hybrid DFT (HSE06) predicts that Ca5ZnO6 (space group C2/m) has a volume of 13.1 Å³ per atom.
DFT (r2SCAN) gives W4GaC2 (space group Cmcm) a volume of 12.8 Å³ per atom.
HSE06+D3 predicts that Bi4GeS7 (space group P-3m1) has a volume of 23.8 Å³ per atom.
DFT (r2SCAN) gives TaRu4Ga3 (space group I4/mmm) a volume of 14.0 Å³ per atom.
DFT (r2SCAN) gives Sr3Cu2Ge3 (space group Cmcm) a volume of 24.6 Å³ per atom.
DFT (r2SCAN) gives A15 Ta3Sn (treated as non-magnetic) a volume of 18.5 Å³ per atom. As measured, Ta3Sn (Pm-3n) has a volume of 18.36 Å³/atom (diffraction).
r²SCAN+rVV10 gives thallium gallium telluride (space group I4/mcm) a volume of 29.9 Å³ per atom. As measured, it has a volume of 30.48 Å³/atom (diffraction).
DFT (r2SCAN) gives Ba2Zn6Si3 (space group P-62m) a volume of 20.8 Å³ per atom.